Simulation summary

With DFT-LDA, we obtain for cubic Y3TiO (Pm-3m, No. 221) (keeping the Y3ZrO lattice) a net magnetic moment μ of 0.11 Bohr magnetons per atom.

With r2SCAN meta-GGA, we obtain for Ag7Co3 (C2/m) a net magnetic moment μ of 0.57 Bohr magnetons per atom.

Calculations on cubic MnGa4 (Im-3m, No. 229) (biaxially strained by -1% in the (110) plane) with PBEsol+SOC (remark: not the ground state) yield a net magnetic moment μ of 0.10 Bohr magnetons per atom.

Calculations on SrRuO3 (Imma) (+2% biaxial strain in the (010) plane) with vdW-DF-C09 yield a net magnetic moment μ of 0.36 Bohr magnetons per atom. When SrRuO3 (Pnma) is measured, the net moment is 0.324 μB/atom (roughly, extrapolated to 0 K, by SQUID magnetometry, on a single crystal).

Calculations on Cs5CoSO2 (P4/mmm) with MS1 yield a net magnetic moment μ of 0.22 Bohr magnetons per atom.

Calculations on orthorhombic Mn5V3 (Cmmm, No. 65) with AM05 (remark: doubtful) yield a net magnetic moment μ of 0.84 Bohr magnetons per atom.

Calculations on monoclinic Gd2Si2O7 (C2/m, No. 12) with MS1 yield a net magnetic moment μ of 1.27 Bohr magnetons per atom.

With mTASK, we obtain for tetragonal Mn2C (I4/mcm, No. 140) (keeping the Mn2B lattice) a net magnetic moment μ of 1.81 Bohr magnetons per atom.

Calculations on CrV2NbN4 (R3m) with r2SCAN meta-GGA yield a net magnetic moment μ of 0.66 Bohr magnetons per atom.

Calculations on cubic Nb7Ni (Im-3m, No. 229) (keeping the V7Ni lattice) with DFT (PBEsol) yield a net magnetic moment μ of 0.00 Bohr magnetons per atom.

Calculations on VAg3 (P63/mmc) with DFT-LDA yield a net magnetic moment μ of 0.00 Bohr magnetons per atom.

Calculations on tetragonal CeOF (P4/nmm, No. 129) with DFT (PBEsol) yield a net magnetic moment μ of 0.27 Bohr magnetons per atom.

Calculations on orthorhombic MnPtCo3Ni3 (Amm2, No. 38) (biaxially strained by +0.5% in the (010) plane) with DFT (PBEsol) yield a net magnetic moment μ of 1.26 Bohr magnetons per atom.

With rVV10, we obtain for hexagonal Mn4AlC2As (P-6m2, No. 187) (FM state) a net magnetic moment μ of 0.85 Bohr magnetons per atom.

With DFT-LDA, we obtain for cubic Ni6InO8 (Fm-3m, No. 225) a net magnetic moment μ of 0.00 Bohr magnetons per atom.

With HSE06 hybrid DFT, we obtain for monoclinic Ag3CoCu6Al2 (Cm, No. 8) a net magnetic moment μ of 0.17 Bohr magnetons per atom.